Calculated properties

| formula | symmetry | theory | computed band gap [eV] | lab value |
|---|---|---|---|---|
| triclinic Rb4O15 | P1 | r2SCAN | 0.06 | - |
| hexagonal SrCaAg2P2 | P6_3/mmc | HSE06 | 0.56 | - |
| InSe | C2/m | HSE06 | 1.79 | InSe (rhombohedral, R3m): band gap = 1.32 eV (indirect) |
| rhombohedral Pb2ScSbO6 | R3 | DD-r2SCANH with spin-orbit coupling | 4.34 | - |
| orthorhombic KSrFe2O3F3 | Pmma | r2SCAN+U | 3.24 | - |
| AuSBr | P21/c | HSE06 | 1.60 | - |
| orthorhombic SO2 | Aea2 | HSE06 | 4.17 | - |
| hexagonal HfZrTi4 | P6mm | r2SCAN | 0.00 | - |
| triclinic CsLiAs2O6 | P1 | DD-r2SCANH with spin-orbit coupling | 7.57 | - |
| triclinic TlCoF6 | P-1 | r2SCAN+U | 2.34 | - |
| orthorhombic LaPd5As3 | Cmcm | r2SCAN | 0.00 | - |
| rhombohedral K2Ge2O5 | R3 | HSE06 | 4.72 | - |
| monoclinic Hg2OI | C2/m | r2SCAN+D4 | 1.04 | - |
| trigonal InSn2Ge2Te | P-3m1 | HSE06 | 0.39 | - |
| Co2S3 | R-3c | r2SCAN+rVV10 | 0.00 | - |
| LiTaN2 | R-3m | r2SCAN | 1.50 | - |
| orthorhombic KNaPtH4 | Pmmm | HSE06 | 1.46 | - |
| trigonal ScTiTe2 | P-3m1 | PBEsol | 0.00 | - |
| monoclinic MgGa2Se4 | Pc | HSE06 | 2.94 | MgGa2Se4 (defect chalcopyrite-like, tetragonal, I-4): band gap = 2.96 eV (powder, 300 K, UV-Vis-NIR diffuse reflectance) |
| cubic RbKPd | F-43m | HSE06 | 0.90 | - |
| rhombohedral TlSO3F | R-3m | HSE06 | 5.92 | - |
| BiBr3 | P21/c | HSE06 | 3.38 | - |
| monoclinic K2Zr2S5 | C2/m | HSE06 | 2.00 | - |
| YCuGe | P63mc | PBE | 0.00 | - |